DFT results

DFT-LDA run on Ca5(PO4)3F (pentacalcium fluoride triphosphate) in No. 176 finished: heat of formation = -3.36 eV atom⁻¹ [experiment: formation enthalpy -13744 kJ/mol for Ca10(PO4)6F2 (fluoroapatite, single crystal, 298 K)]
r²SCANh run on AuGa2 in No. 225 finished: heat of formation = -0.23 eV atom⁻¹
GGA-PBEsol run on cubic FeV2O4 finished: heat of formation = -1.95 eV atom⁻¹
DFT-LDA run on CsCl-type YIr finished: heat of formation = -0.79 eV atom⁻¹ [experiment: formation enthalpy -132 kJ/mol (powder, direct synthesis calorimetry at 1473 K)]